Simulation summary

We ran DFT (r2SCAN) on tetragonal Y₄Co₃Ga₁₆ (P4/mmm) and found that its bulk elastic modulus is 97 GPa.
We ran DFT (r2SCAN) on tetragonal Zr₄FeIr (I422) and found that its bulk elastic modulus is 126 GPa.
We ran r2SCAN+rVV10 on HfZrSeS5 (Pm) and found that its bulk elastic modulus is 42 GPa.
We ran DFT (r2SCAN) on monoclinic Ca₂Ag₃RuO₆ (C2/m) and found that its bulk elastic modulus is 103 GPa.
When Ag2NiAlF7 (Imma) is calculated with r2SCAN+U, the bulk elastic modulus is 88 GPa.
We ran DFT (r2SCAN) on orthorhombic Y₂NiZn₃ (Pmm2) and found that its bulk elastic modulus is 78 GPa.
We ran DFT (r2SCAN) on trigonal CsAgSnF₆ (P312) and found that its bulk elastic modulus is 22 GPa.
We ran DFT (r2SCAN) on tetragonal RhCu₄Zn₅ (P4/mmm) and found that its bulk elastic modulus is 144 GPa.
We ran DFT (r2SCAN) on orthorhombic HoAuAl (Pnma) and found that its bulk elastic modulus is 106 GPa.
We ran r2SCAN+rVV10 on monoclinic Na₇Al₂Sb₅ (P2₁/m) and found that its bulk elastic modulus is 30 GPa.
We ran DFT (r2SCAN) on rhombohedral La₄PtAg₂In (R3̄m) and found that its bulk elastic modulus is 62 GPa.
When rhombohedral Y₈BTe₄Se₃ (R3̄m) is calculated with r2SCAN+rVV10, the bulk elastic modulus is 74 GPa.
We ran DFT (r2SCAN) on cubic ZnCr₂Se₄ (Fd3̄m) and found that its bulk elastic modulus is 78 GPa. Experimentally, it has a bulk modulus of 74.2 GPa (powder, 300 K, synchrotron XRD in diamond anvil cell).
When hexagonal AuTi₄N₃ (P6₃/mmc) is calculated with DFT (r2SCAN), the bulk elastic modulus is 230 GPa.
When monoclinic C₁₂H₈FeN₄S₂ (C2/c) is calculated with r2SCAN+rVV10, the bulk elastic modulus is 26 GPa.
When monoclinic Mn₂ZrO₆ (C2/m) is calculated with r2SCAN+U, the bulk elastic modulus is 196 GPa.